[PBEsol] TiAl [P-6m2]: computed E_gap = 0.00 eV; vs measured: TiAl (P4/mmm): band gap 0 eV (metallic, no gap)
[r2SCAN] TiAu3 [I4/mmm]: cell parameter a = 4.239 Å, lattice parameter c = 7.551 Å, crystal density = 15.63 g/cm^3, average nearest-neighbour interatomic distance = 2.839 Å
[r²SCAN+SOC] NbMoGe2 [Imm2]: volume = 17.0 A^3/atom
[LDA] rock-salt SnSe [Fm-3m]: volume = 25.5 A^3/atom; vs measured: volume 27.27 Å³/atom (diffraction)
[PBEsol] Al4P3As [P3m1]: stiffness matrix element C13 = 43.22 GPa, stiffness matrix element C33 = 165.1 GPa, stiffness matrix element C44 = 34.38 GPa, Poisson's ratio from the Hill-averaged bulk and shear moduli = 0.281, empirically predicted hardness H_V = 6.412 GPa, v_L (polycrystal) = 7.165 km/s
[TPSSh] In4S4TeSe [Imm2]: computed E_gap = 2.35 eV
[PBEsol] Sc2InY2N5 [C2/m] (remark: without LO-TO splitting): highest phonon wavenumber at q = 0 (without LO–TO splitting) = 587 1/cm
[r2SCAN] hexagonal Mg3BN3, +3% uniaxial strain along [1-100]: strain energy per atom = 4.098 meV per atom, uniaxial stress σ (positive in tension) = 3.625 GPa
[r2SCAN] HfSiO4 [P21/m]: E_form = -3.31 eV per atom; vs measured: HfSiO4 (I41/amd): formation enthalpy -2050 kJ/mol (powder, 298 K, drop solution calorimetry)
[RPA@r²SCAN] Mo3AlNi2 [P3m1]: E_form = 0.14 eV per atom
[evGW@r²SCAN] Ca4AsSbO [I4mm]: computed E_gap = 2.63 eV
[PBEsol] SrAlGaGe2 [I-4m2] (remark: without LO-TO splitting): highest phonon wavenumber at q = 0 (without LO–TO splitting) = 263 1/cm
[HSE12s] CuGePSe [R3m]: average DOS within approximately ±0.2 eV of the Fermi level = 0.026 states/eV per atom
[HSE06] TlAsF6 [R-3m]: computed direct gap E_g,dir = 6.330 eV
[HSE06] TiRu2PtAl2 [Cmmm]: E_form = -1.11 eV per atom
[PBEsol] AgCoP [P4/nmm]: computed E_gap = 0.00 eV
[r²SCAN+D3(BJ)-ATM] bismuthinite (Bi2S3), +0.75% biaxial strain in the (100) plane: volume = 25.4 A^3/atom; vs measured: unstrained Bi2S3 (Pnma): volume 25.35 Å³/atom (diffraction)
[PBEsol] Cd5S4Se [R3m], at 4 GPa: volume = 23.9 A^3/atom
[PBEsol] YGa [Cmcm] (remark: without LO-TO splitting): highest phonon wavenumber at q = 0 (without LO–TO splitting) = 205 1/cm
[optB88-vdW] TiMoHfC3 [P3m1]: computed E_gap = 0.00 eV
[PET-MAD-S 1.6+D3(BJ) (machine-learned potential)] ε-InSe [P-6m2], -3% uniaxial strain along [0001]: strain energy per atom = 3.160 meV per atom, uniaxial stress σ (positive in tension) = -1.201 GPa
[PBEsol] In4Se5S [Pm]: θ_D from elastic constants = 166.6 K
[SevenNet-0 (machine-learned potential)] Mn2Ge [P63/mmc], +0.5% biaxial strain in the (0001) plane: volume = 12.9 A^3/atom
[PET-MAD-S 1.6 (machine-learned potential)] TiRhCu2 [P4/mmm] (remark: without LO-TO splitting): highest phonon wavenumber at q = 0 (without LO–TO splitting) = 247 1/cm
[PBEsol] Ca2GeSe4 [Ama2]: lowest Γ-point phonon frequency excluding acoustic modes (imaginary reported as negative) = 25.38 1/cm, orientationally averaged electronic relative permittivity ε_r,∞ = 7.175, polarization-averaged long-wavelength refractive index = 2.679
[r2SCAN] CaNb2O6 [C2/m], -1% biaxial strain in the (001) plane (remark: without LO-TO splitting): highest phonon wavenumber at q = 0 (without LO–TO splitting) = 863 1/cm; vs measured: unstrained CaNb2O6 (Pbcn): highest zone-centre phonon 904 cm⁻¹ (powder, FT-Raman at room temperature)
[HSE06] CoIr3Ni [Cm] (remark: doubtful): volume = 13.3 A^3/atom
[SCAN] RbKLiBi [P21/m]: hole effective mass (harmonic mean over directions) = 2.360 m0, enthalpy of mixing ΔH_mix from the Cmcm end members Rb2LiBi and K2LiBi = 0.412 meV per atom
[r²SCAN+rVV10] PtCu2 [P-62m]: volume = 13.1 A^3/atom
[LDA+SOC] B1 ZrC, +1.5% biaxial strain in the (110) plane: average DOS within approximately ±0.2 eV of the Fermi level = 0.155 states/eV per atom, ⟨v_F⟩ = 5.291 10⁵ m/s
[LDA] MgLaCuP2 [P3m1], -1.6% biaxial strain in the (11-20) plane: volume = 19.1 A^3/atom
[r2SCAN] NbMo [Pm-3m]: E_form = -0.13 eV per atom